| Formula | Symmetry | System | Theory | V/N [Å3/atom] | experimental value |
|---|---|---|---|---|---|
| Ag5CuSn2 | No. 6 | +3% biaxial strain parallel to (001) | PBE | 19 | - |
| TaNbN | No. 8 | +1.6% [100] uniaxial strain | MACE-MPA-0 (machine-learned potential) | 14 | - |
| MoWO5 | Amm2 | - | PET-OMat-S (machine-learned potential) | 14 | - |
| Bi-V | - | - | LDA | 30 | Bi (R-3m): volume = 35.07 Å³/atom (78 K, diffraction) |
| ZrTiN2 | No. 65 | +0.5% biaxial strain parallel to (010) | r2SCAN | 11 | - |
| SiGe2N4 | No. 11 | +0.5% biaxial strain parallel to (001) | PET-OMAD-S (machine-learned potential) | 12 | - |
| rutile NiF2 | - | - | r2SCAN | 11 | volume = 11.12 Å³/atom (diffraction) |
| TiAlCo4 | No. 216 | - | MACE-MPA-0 (machine-learned potential) | 12 | - |
| SnGeO4 | No. 65 | - | rigid-ion Morse (force field) | 11 | - |
| In2SeS | No. 31 | - | PET-OMat-S (machine-learned potential) | 28 | - |
| MnFeCo3Ni3 | No. 99 | +1.5% [001] uniaxial strain | PBEsol | 11 | - |
| Al4C2Ge | No. 160 | P = 8 GPa | PBE | 14 | - |